| crystal | symmetry | experiment | theory | atomic volume [Å^3/atom] |
|---|---|---|---|---|
| NbTaBi2O8 | C2 | - | DFT (r2SCAN) | 13 |
| Rh6La2BC | Fm-3m | - | hybrid DFT (HSE06) | 15 |
| Ti2GeSi2 | Immm | - | AM05 | 15 |
| Bi3S3O2 | I4/mmm | volume 20.31 Å³/atom (diffraction) | PET-OMat-S+D3(BJ) (machine-learned potential) | 20 |